First-principles data

## KAlSiO4 (space group I-4), -1.5% (001) biaxial strain
optB88-vdW results
theoretical smallest direct gap: 4.711 eV

## In4AsSb3 (space group Pc)
MACE-MPA-0 (machine-learned potential) results
volume: 34.5 Å³ per atom

## SbS (space group P-3m1), -1% biaxial strain in the (0001) plane
r2SCAN+D3(BJ) results
energy relative to the unstrained cell: 1.483 meV/atom
mean in-plane stress, positive in tension: -0.934 GPa

## TaCo3Al2 (space group P4/mmm)
LDA results
volume: 11.8 Å³ per atom

## Fe5CoNi (space group Cm)
PET-OMat-S (machine-learned potential) results
energy of formation: 0.00 eV per atom

## ZrNi2Si3 (space group I4/mmm)
MACE-MPA-0 (machine-learned potential) results
shear modulus (Hill average): 81.72 GPa
Young's modulus (Hill average): 205.6 GPa
elastic constant C11: 257.9 GPa
elastic constant C12: 56.29 GPa
elastic constant C13: 106.3 GPa
elastic constant C33: 223.2 GPa

## ScRhSi (space group Pnma)
PBEsol results
volume: 15.6 Å³ per atom

## Ag2CoSnS4 (space group I-4), -0.5% (001) biaxial strain
r²SCAN results
net moment: 0.00 μB per atom

## VPtSe2Te2 (space group P-6m2)
r2SCAN+rVV10 results
net moment: 0.22 μB per atom

## SrMg2P2O8 (space group R3m)
r²SCAN results
mean electron mass: 0.48 electron masses

## Nb15Co (space group Cmmm), uniaxial strain ∥ [010]: -0.8%
HSE06 results
theoretical band gap: 0.00 eV

## HfPd2Se6 (space group C2/m), +1% biaxial strain in the (010) plane
rVV10 results
density of states within about 0.2 eV of the Fermi level: 0.188 states/eV per atom
energy relative to the unstrained cell: 0.920 meV/atom
mean in-plane stress, positive in tension: 0.644 GPa

## Fe5Sn (space group P-3m1)
WC results
remark: doubtful: it includes the strain energy of another functional's geometry
energy of formation: 0.03 eV per atom

## Ti3Ir2Cu2Al (space group Pmm2)
PET-OMat-S (machine-learned potential) results
lowest optical phonon at the zone centre (negative if imaginary): -32.66 cm⁻¹

## TiPtNiCd (space group I-4m2), using the TiPtNiZn cell parameters
r²SCAN results
net moment: 0.00 μB per atom

## MAX-phase niobium gallium carbide, uniaxial ε_[0001] = +1%, ε⊥ = 0
r2SCAN+SOC results
density of states within about 0.2 eV of the Fermi level: 0.421 states/eV per atom
energy relative to the unstrained cell: 1.300 meV/atom
uniaxial stress, positive in tension: 2.876 GPa

## Cu2SnTe3 (space group Cc), Cc-type ordering
r²SCAN results
energy of formation: -0.18 eV per atom
measured: Cu2SnTe3 (phase not stated): formation enthalpy -118.7 kJ/mol, or -0.205 eV/atom (298 K, EMF)

## C12H14N4O2 (space group P21/c), at 3 GPa
HSE06+D3 results
lattice constant a: 7.996 Å
lattice constant b: 7.938 Å
lattice constant c: 8.960 Å
density: 1.665 g/cm³
mean distance to the nearest neighbour: 1.148 Å
shortest distance from C to its first shell of neighbours: 1.076 Å
measured: C12H14N4O2 (P21/c): a = 8.165, b = 8.7 Å (288 K, X-ray diffraction, on the paper's own axes)

## Mn6Ga2C (space group Fm-3m)
PET-OMat-S (machine-learned potential) results
remark: without LO-TO splitting
top optical phonon: 627 cm⁻¹

## AlGaS2 (space group Cm)
vdW-DF2 results
theoretical smallest direct gap: 2.369 eV

## Ti6RuCu (space group I4/mmm)
PET-MAD-S 1.6 (machine-learned potential) results
lowest optical phonon at the zone centre (negative if imaginary): 120.0 cm⁻¹

## Si2C3 (space group C2/m)
MS0 results
hole mass (harmonic mean over directions): 0.454 m_e
median energy of the optical transitions: 6.714 eV

## Ru4CoPtAl6 (space group P4/mmm), -0.5% (001) biaxial strain
r²SCAN results
strain normal to the (001) plane: 0.408 %

## HfZrNbSe6 (space group P3m1)
PET-OMat-S (machine-learned potential) results
remark: doubtful: it relaxed to a cell whose proportions differ from the given one's by over 8%
lowest optical phonon at the zone centre (negative if imaginary): 44.28 cm⁻¹